According to DFT-HSE06, orthorhombic Ra$_{2}$Ca$_{2}$Bi$_{2}$O (Imm2, No. 44) has a theoretical least direct gap of 0.84 eV. At the DFT-HSE06 level, monoclinic K$_{3}$AlS$_{3}$ (C2/m, No. 12) shows a theoretical least direct gap of 4.06 eV. According to DFT-HSE06, monoclinic PbMgZrF$_{8}$ (C2/c, No. 15) has a theoretical least direct gap of 7.12 eV. According to DFT-HSE06, α-Be$_{3}$N$_{2}$ has a theoretical least direct gap of 4.57 eV. Measurements on Be3N2 (Ia-3) find a band gap of 3.8 eV (film, ellipsometry). At the DFT-HSE06 level, tetragonal Ba$_{2}$H$_{2}$Te (I4/mmm, No. 139) shows a theoretical least direct gap of 2.49 eV. According to DFT-HSE06, ilmenite-type ZnGeO$_{3}$ has a theoretical least direct gap of 4.64 eV, a density of 6.25 g/cm³ and an energy above competing phases of 37 meV/atom. At the DFT-HSE06 level, hexagonal KBaSb (P6$_{3}$/mmc, No. 194) shows a theoretical least direct gap of 1.02 eV. At the DFT-HSE06 level, Ag2SiSe3 (P-1) shows a theoretical least direct gap of 2.34 eV. According to DFT-HSE06, monoclinic Ca$_{3}$Al$_{2}$As$_{4}$ (C2/c, No. 15) has a theoretical least direct gap of 1.73 eV. According to DFT-r2SCAN, ReO(PO4) (P4/n) has a theoretical least direct gap of 1.10 eV. At the DFT-r2SCAN level, δ-K$_{3}$AlF$_{6}$ shows a theoretical least direct gap of 7.42 eV. According to DFT-HSE06, bismoclite (BiOCl) has a theoretical least direct gap of 4.10 eV. Experiment gives BiOCl (P4/nmm) a smallest direct gap of 3.5 eV (298 K, optical absorption).